Computed values

Formula; Space group; System; Functional; Result; experiment
AlIn₅N₃As₃; Cm; substitutional silicon on the arsenic site (site 2 of 3), on 1 of 9 sublattice sites; r2SCAN meta-GGA; density of states within about 0.4 eV of the Fermi energy 0.092 states/eV per atom; -
Cd₂Cs₂SPo₂; C2/m; neutral cadmium self-interstitial, 28-atom supercell, referenced to the pure elements; r2SCAN meta-GGA; energy of formation 1.40 eV; -
CaB₂N₄H₁₆; C2/m; substitutional cadmium on the boron site, on 1 of 6 sublattice sites; BEEF-vdW; "total spin magnetic moment of the cell 1 Bohr magnetons; maximum site-projected spin moment 0.189 Bohr magnetons"; -
tellurium dioxide (TeO₂); Fdd2; (010) surface plane, film thickness 13.2 Å; r2SCAN+D4; E_surf 0.61 J m⁻²; -
ScZrRuGa; P4mm; neutral Zr-on-Ga antisite, 32-atom cell, from the pure elements; r2SCAN meta-GGA; energy of formation 1.86 eV; -
CaSn2S5; Pmmn; neutral S vacancy (4-fold site), 32-atom cell, from the pure elements; PET-OMat-S+D3(BJ) (machine-learned potential); energy of formation 1.74 eV; -
SnInNi₆; P6̄m2; neutral nickel-site vacancy (site 2 of 2), supercell of 24 atoms; AM05; density of states within about 0.4 eV of the Fermi energy 1.111 states/eV per atom; -
Ga₈Te₃Se₄S; Pm; neutral tellurium-site vacancy (site 3 of 3), supercell of 32 atoms; r2SCAN+rVV10; "calculated largest energy gap near the Fermi level 0.481 eV; calculated E_LUMO − E_HOMO 0.481 eV"; -
Cu₃SbTe₄; Pmn2₁; -; PET-MAD-S 1.6 (machine-learned potential); E_f -0.08 eV atom⁻¹; -
SmSF; P4/nmm; -; DFT (PBEsol); "unit cell dimension a 3.854 Å; c-axis lattice parameter 6.832 Å"; a = 3.884, c = 6.88 Å (single crystal, 293 K, single-crystal X-ray diffraction)
VCr2AlB4; Pmmm; Mn substituting for Cr, 1 in 8; DFT (PBEsol); density of states within about 0.4 eV of the Fermi energy 0.380 states/eV per atom; -
Au₂PdTi; Pmmn; -; PET-OMat-S (machine-learned potential); E_f -0.48 eV atom⁻¹; -